compound & symmetry & case & functional & remark & E$_{vac}$ − E$_{CBM}$ [eV] & observed \\
\hline
(11-20) rhombohedral GeS surface & R3m, no. 160 & 7.5 Å film & DFT (PBEsol) & - & 4.02 & GeS (Pnma): electron affinity 4.11 eV (photoemission ionisation energy minus band gap) \\
Cd2HgS2Te & P3m1 & (11-20) surface, 8.6 Å film & DFT (r2SCAN) & - & 4.29 & - \\
(110) tetragonal ordered Sc$_{0.5}$Al$_{0.5}$N surface & P4/mmm, no. 123 & 17.2 Å film & DFT (PBEsol) & - & 2.66 & - \\
3R-MoSe2 & R3m & sheet, 2 layers & HSE06@PBE & doubtful & 3.54 & - \\
rhombohedral Sn$_2$BiNbO$_6$ & R3, no. 146 & two-dimensional structure, 1 layer & rev-vdW-DF2 & - & 2.90 & - \\
rhombohedral SnCdSSe & R3m, no. 160 & two-dimensional structure, 2 layers & DFT (LDA) & doubtful & 4.64 & - \\
ZrOS & P213 & (001) surface, 11.4 Å film & RPBE & - & 2.78 & - \\
(11-20) rhombohedral ordered AlP$_{0.4}$As$_{0.6}$ surface & R3m, no. 160 & 6.0 Å film & vdW-DF2 & - & 4.86 & - \\